{"formula": "Cd3F2Br4", "sg": "I4/mmm", "case": "at 4.5 GPa", "xc": "HSE06@PBE", "calculated minimum direct energy gap [eV]": 3.170}
{"formula": "2H-SiC", "sg": "P63mc", "case": "at 10 GPa", "xc": "GW (G0W0 from PBE)", "calculated minimum direct energy gap [eV]": 5.050, "expt.": "SiC (cubic, F-43m) at ambient pressure: smallest direct gap = 6.0 eV (300 K)"}
{"formula": "MgO", "sg": "P6_3/mmc", "xc": "GW (G0W0 from PBE)", "calculated minimum direct energy gap [eV]": 4.921, "expt.": "MgO (rock salt, Fm-3m): band gap = 7.7 eV"}
{"formula": "distorted antiperovskite AsCa3N", "case": "+0.5% equibiaxial strain in (010)", "xc": "PBE0@PBE", "calculated minimum direct energy gap [eV]": 2.580}
{"formula": "Lu2O7Si2", "sg": "Fd-3m", "case": "+0.5% uniaxial strain parallel to [110]", "xc": "MS2", "calculated minimum direct energy gap [eV]": 5.585, "expt.": "unstrained Lu2O7Si2 (C2/m): optical gap = 7.15 eV (10 K, exciton peak in synchrotron VUV luminescence excitation)"}
{"formula": "Na2ZnHfO4", "sg": "C2/m", "case": "+1.2% shear strain between [010] and [100]", "xc": "PBE0", "calculated minimum direct energy gap [eV]": 5.801}
{"formula": "LiAsCr4O8", "sg": "Imm2", "xc": "PBE", "calculated minimum direct energy gap [eV]": 1.030}
{"formula": "ellisite (Tl3AsS3)", "sg": "R3m", "case": "at 4 GPa", "xc": "GW (G0W0 from PBEsol)", "calculated minimum direct energy gap [eV]": 0.980}